Computed values

As measured, HfSn (P213) has a volume of 21.88 Å³/atom (diffraction). r²SCAN predicts that HfSn (space group P213) has an atomic volume of 22 Å^3/atom.
the study of a molecule's splitting in DFT (r²SCAN, on a path from the gas that only a learned potential relaxed) gives the (112) surface of UTi3Tc4 (space group Pmmm) (remark: on (112)) an energy barrier for dissociating gaseous H2 on the surface (r²SCAN) of 0 eV.
the RPA on parting layers (on PBEsol's orbitals, with r²SCAN+rVV10's spacing and relaxation) gives Mg2SCl2 (space group P-3m1) an E_exf (RPA) of 8.4 meV Å⁻².
r²SCAN gives the Ga3Ag6Mg2 (-111) surface (space group P-1, No. 2) a workfunction of 4.1 eV.
r²SCAN predicts that a neutral Fe vacancy in Nb4Fe4Si7 (space group I4/mmm) has a M_tot(with vacancy) − M_tot(pristine) of 2.01 Bohr magnetons.
r²SCAN gives the TaTiN (0001) surface (space group P3m1, No. 156) (slab: large) an oxygen adsorption energy calculated with the r²SCAN functional of -3.492 eV.
r²SCAN+rVV10 predicts that the Ni3W (001) surface (space group Pmmn, No. 59) (spin polarisation off) has an E_surf of 2.9 J/m2.
r²SCAN+U ΔSCF, scaled to measurement gives Al5Ca3NaSiO13 (space group P1, No. 1) a predicted lowest Ce³⁺ 4f → 5d excitation energy of 3.56 eV.